Calculated properties

| Formula | Space group | Case | Method | Theoretical energy band gap [eV] | experimental value |
|---|---|---|---|---|---|
| L11 NiCu(11-20) slab | R-3m | 4.9 Å film | BLYP | 0.00 | - |
| ordered EuS0.5Te0.5 | P4/mmm | - | PBE | 0.00 | - |
| Al2Ga2Te2SeS | - | sheet | r2SCAN | 1.99 | - |
| wurtzite GaN | P63mc | - | HSE03 | 2.99 | band gap = 3.36 eV (hexagonal, 300 K) |
| Ag2CoSn(110) slab | F-43m | 4.5 Å film | PBEsol | 0.00 | - |
| HfSnO4 | I41/amd | - | SCAN | 2.83 | - |
| B2 RuAl | - | - | PBE | 0.00 | band gap = 0 eV (metallic, no gap) |
| Al2GaB3N3P3 | P31m | - | r2SCAN | 1.33 | - |